DFT results

When Al8SiO14 (space group Pmc21) is calculated with DFT (r2SCAN), the volume is 11.3 Å3/atom.
When BaPbO₂ (barium lead oxide) (space group C2/c) is calculated with DFT (r2SCAN), the volume is 20.0 Å3/atom.
We ran DFT (r2SCAN) on NaBaAlH₆ (sodium barium aluminum hydride) (space group Pnma) and found that its volume is 12.5 Å3/atom.
When NbMnSi (niobium manganese silicide) (space group P6̄2m) is calculated with revTPSS, the volume is 13.7 Å3/atom. As measured, it has a volume of 14.07 Å³/atom (diffraction).
We ran DFT (r2SCAN) on CdIn₂SiAs₄ (space group I4̄2m) and found that its volume is 26.2 Å3/atom.
We ran r²SCAN+rVV10 on Al₅As₃Se₃ (space group Pmm2) and found that its volume is 23.8 Å3/atom.
When Ho5Ir2O12 (space group C2/m) is calculated with DFT (r2SCAN), the volume is 13.0 Å3/atom.
When Sr₃Ni₂Cu₄P₆ (strontium nickel copper phosphide) (space group Immm) is calculated with DFT (r2SCAN), the volume is 16.8 Å3/atom.
When WMn₃B₄ (tungsten manganese boride) (space group Pm) is calculated with DFT (r2SCAN), the volume is 9.1 Å3/atom.
We ran DFT (r2SCAN) on Th₂RuSi₃ (thorium ruthenium silicide) (space group Imm2) and found that its volume is 20.6 Å3/atom.
When SrAg6Ge2 (space group P4/mmm) is calculated with DFT (r2SCAN), the volume is 19.7 Å3/atom.
We ran DFT (r2SCAN) on Cu₂MnSiTe₄ (space group I4̄2m) and found that its volume is 27.2 Å3/atom.
When KBa₄B₃N₆ (space group Im3̄m) is calculated with DFT (r2SCAN), the volume is 18.6 Å3/atom.
When RbSnS3 (space group P-1) is calculated with r²SCAN+rVV10, the volume is 28.1 Å3/atom.
We ran DFT (r2SCAN) on Bi2Ru2O7 (space group Fd-3m) and found that its volume is 12.5 Å3/atom.
We ran DFT (r2SCAN) on infinite-layer SrFeO₂ (space group P4/mmm) and found that its volume is 13.7 Å3/atom. When it is measured, the volume is 13.84 Å³/atom (diffraction).
We ran DFT (r2SCAN) on HfNb2B4 (space group Immm) and found that its volume is 10.8 Å3/atom.
When Sr₂PtB₁₀ (strontium platinum boride) (space group Pbam) is calculated with DFT (r2SCAN), the volume is 11.0 Å3/atom.
We ran r²SCAN+rVV10 on Sc2TeS2 (space group Immm) and found that its volume is 24.8 Å3/atom.
When KInO2 (space group R-3m) is calculated with r²SCAN+rVV10, the volume is 14.3 Å3/atom.
When HfNbInC (hafnium niobium indium carbide) (space group P3̄m1) is calculated with DFT (r2SCAN), the volume is 16.7 Å3/atom.
When SrSiF6 (space group R-3m) is calculated with DFT (r2SCAN), the volume is 11.6 Å3/atom.
We ran r²SCAN+rVV10 on δ-Y₂S₃ and found that its volume is 23.6 Å3/atom. As measured, it has a volume of 23.57 Å³/atom (293 K, diffraction).
When half-Heusler VRuSb (space group F-43m) is calculated with DFT (r2SCAN), the volume is 18.1 Å3/atom.
When Cr₆Ni₁₆Si₇ G phase is calculated with DFT (r2SCAN), the volume is 11.6 Å3/atom.
When Sc₆OsO₁₂ (scandium osmium oxide) (space group R3̄) is calculated with DFT (r2SCAN), the volume is 11.3 Å3/atom.
When GeV₃O₉ (space group P1̄) is calculated with r²SCAN+U, the volume is 13.4 Å3/atom.
When GaAlAsP (space group R3m) is calculated with DFT (r2SCAN), the volume is 21.6 Å3/atom.
When Ti₃NbC₂ (titanium niobium carbide) (space group R3̄m) is calculated with DFT (r2SCAN), the volume is 13.4 Å3/atom.
We ran DFT (r2SCAN) on Li₃Ca₂Ni₃N₃ (lithium calcium nickel nitride) (space group Pmmm) and found that its volume is 13.7 Å3/atom.
We ran DFT (r2SCAN) on CdPuO₄ (cadmium plutonium oxide) (space group Cmmm) and found that its volume is 14.0 Å3/atom.
When zinc-blende CdS is calculated with r²SCAN+rVV10, the volume is 25.0 Å3/atom. Experiment gives it a volume of 24.81 Å³/atom (diffraction).